crystal & space group & case & experiment & method & remark & result \\
\hline
CdMgTe10Zn8 & P1 & neutral V_Te (site 6 of 10), simulation box of 40 atoms & - & hybrid DFT (HSE06) & - & calculated largest gap near E_F 2.047 eV; calculated HOMO-LUMO gap 2.047 eV \\
melilite-type O7Si2Sr2Zn & - & B_Si, 1 of 8 replaced & - & hybrid DFT (HSE06) & - & calculated largest gap near E_F 3.457 eV; calculated HOMO-LUMO gap 2.315 eV; total magnetization of the cell 1 Bohr magnetons; largest local magnetic moment (spin contribution) 0.599 Bohr magnetons \\
MnHfF6 & Fm-3m & neutral F vacancy, 32-atom cell & - & DFT (r2SCAN) & - & calculated largest gap near E_F 1.437 eV; calculated HOMO-LUMO gap 1.359 eV \\
S3Se2Te3Zn8 & Pm & - & - & hybrid DFT (HSE06) & - & calculated largest gap near E_F 1.873 eV; calculated HOMO-LUMO gap 1.873 eV \\
zinc-blende InN & - & Rh_In, 1 of 16 replaced & undoped InN (zincblende, F-43m): band gap = 0.61 eV (direct) & hybrid DFT (HSE06) & - & calculated largest gap near E_F 0.394 eV; calculated HOMO-LUMO gap 0.000 eV \\
Mo2Se2Te4W & P-6m2 & Sb_W, 1 of 4 replaced & - & hybrid DFT (HSE06) & doubtful: the k-mesh, or the interpolation on it, may be too coarse & calculated largest gap near E_F 0.248 eV; total magnetization of the cell 0.500 Bohr magnetons; largest local magnetic moment (spin contribution) 0.108 Bohr magnetons \\
Bi2OS2 & Cmme & As_S (4-fold site), 1 of 12 replaced & Bi2OS2 (P4/nmm): optical gap = 0.99 eV (from a Tauc plot that assumes a direct transition, at an unstated temperature, by diffuse reflectance, on a powder) & DD-r²SCANH & doubtful: a missing or small moment may come from starting with too little spin, or none & calculated largest gap near E_F 0.723 eV; calculated HOMO-LUMO gap 0.000 eV; total magnetization of the cell 0.000 Bohr magnetons; largest local magnetic moment (spin contribution) 0.000 Bohr magnetons \\
Cu2S3Si & Cm & Se_S (next to 3 Cu and 1 Si), 1 of 18 replaced & undoped Cu2S3Si (Cc): band gap = 2.56 eV (powder) & DD-r²SCANH & - & calculated largest gap near E_F 2.448 eV; calculated HOMO-LUMO gap 2.448 eV \\
Al3PAsSb & P1 & Zn substituting for Al (site 6 of 6), 1 in 24 & - & HSE06+SOC & doubtful: the cells may be in different spin or electronic states, so their differences needn't come from the stated change & calculated largest gap near E_F 0.527 eV \\
Al2GaP3 & P63mc & neutral V_Ga, simulation box of 36 atoms & - & DFT (r2SCAN) & doubtful: the moment doesn't fit the electron count, so bands are partly filled on this k-mesh & calculated largest gap near E_F 1.075 eV; calculated HOMO-LUMO gap 0.000 eV \\
Cd2OS & P3m1 & neutral V_Cd (next to 3 O and 1 S), simulation box of 36 atoms & - & hybrid DFT (HSE06) & doubtful & calculated largest gap near E_F 0.833 eV; total magnetization of the cell 2 Bohr magnetons \\
Al7As5GaP3 & Pm & Cd_Al (site 6 of 7), 1 of 14 replaced & - & DFT (r2SCAN) & - & calculated largest gap near E_F 1.429 eV; calculated HOMO-LUMO gap 0.000 eV \\
InN4ScY2 & Pmm2 & - & - & hybrid DFT (HSE06) & - & calculated largest gap near E_F 1.613 eV; calculated HOMO-LUMO gap 1.613 eV \\
wurtz-stannite Cu2MgS4Si & - & - & band gap = 3.2 eV (powder, UV/Vis/NIR diffuse reflectance) & hybrid DFT (HSE06) & - & calculated largest gap near E_F 3.078 eV; calculated HOMO-LUMO gap 3.078 eV \\
Mo3S6Te2W & Pm & - & - & HLE17 & - & calculated largest gap near E_F 0.905 eV; calculated HOMO-LUMO gap 0.905 eV \\
Br4I2PdRb2 & I4/mmm & - & - & B1WC & - & calculated largest gap near E_F 1.389 eV; calculated HOMO-LUMO gap 1.389 eV \\
Al5GaIn2N8 & Cm & - & - & optB88-vdW & - & calculated largest gap near E_F 1.967 eV; calculated HOMO-LUMO gap 1.967 eV \\
S2SeTeZn4 & Pm & Cl_S (site 1 of 2), biaxial ε_∥ = -2.4% in (001) ∥ {10-10}_hex of the parent lattice, 1 of every 8 & - & hybrid DFT (HSE06) & - & calculated largest gap near E_F 1.345 eV; calculated HOMO-LUMO gap 0.000 eV \\
Ba2O5W & Pnma & Se_O (site 3 of 4), 1 of 20 replaced & undoped Ba2O5W (Pnma): band gap = 3.9 eV (powder, UV-vis diffuse reflectance) & B1WC & - & calculated largest gap near E_F 2.944 eV; calculated HOMO-LUMO gap 2.944 eV \\
In3NP2 & Cm & neutral V_N (site 1 of 2), simulation box of 36 atoms & - & hybrid DFT (HSE06) & - & calculated largest gap near E_F 0.379 eV; calculated HOMO-LUMO gap 0.000 eV \\
Al3As2Sb & P63mc & - & - & DFT (r2SCAN) & - & calculated largest gap near E_F 1.145 eV; calculated HOMO-LUMO gap 1.145 eV \\
weberite-type Gd3O7Ta & C2221 & - & - & PBE0 & - & calculated largest gap near E_F 5.759 eV; calculated HOMO-LUMO gap 5.759 eV; largest local magnetic moment (spin contribution) 6.945 Bohr magnetons \\
Hf3S6Se4Zr2 & P3m1 & - & - & DD-PBE0 & - & calculated largest gap near E_F 0.753 eV; calculated HOMO-LUMO gap 0.753 eV \\
Ca3STe2 & P63/mmc & neutral V_S, simulation box of 36 atoms & - & DFT-PBEsol & - & calculated largest gap near E_F 1.046 eV; calculated HOMO-LUMO gap 0.202 eV \\
Be8O7P & Cc & intermediate pair configuration & - & HLE17 & - & calculated largest gap near E_F 3.750 eV; calculated HOMO-LUMO gap 1.474 eV \\
Fr2NiO2 & I4/mmm & N substituting for O, 1 in 10 & - & hybrid DFT (HSE06) & doubtful & calculated largest gap near E_F 1.825 eV \\
ordered CdSe0.5Te0.5 & I-42d & S_Te, 1 of 8 replaced & - & hybrid DFT (HSE06) & doubtful & calculated largest gap near E_F 1.439 eV \\
titanite-type CaGe2O5 & C2/c & Ni substituting for Ge (6-fold site), 1 in 8 & - & DFT-PBEsol & doubtful & calculated largest gap near E_F 1.356 eV \\
FeLiO4Si & Pc & - & - & r²SCAN+rVV10 & - & calculated largest gap near E_F 2.347 eV; calculated HOMO-LUMO gap 2.347 eV \\
CrSe4Te2W2 & P3m1 & - & - & DFT (LDA) & not the ground state; doubtful & calculated largest gap near E_F 0.667 eV; calculated HOMO-LUMO gap 0.667 eV \\
AsCaSe3 & P1 & Sr_Ca (next to 7 Se), 16.7% Sr-doped & - & RS-DDH & - & calculated largest gap near E_F 1.958 eV; calculated HOMO-LUMO gap 1.958 eV \\
GaAlBAs3 & Cm & Sn substituting for As (site 1 of 3), 1 in 18 & - & DFT (r2SCAN) & - & calculated largest gap near E_F 0.369 eV; calculated HOMO-LUMO gap 0.000 eV \\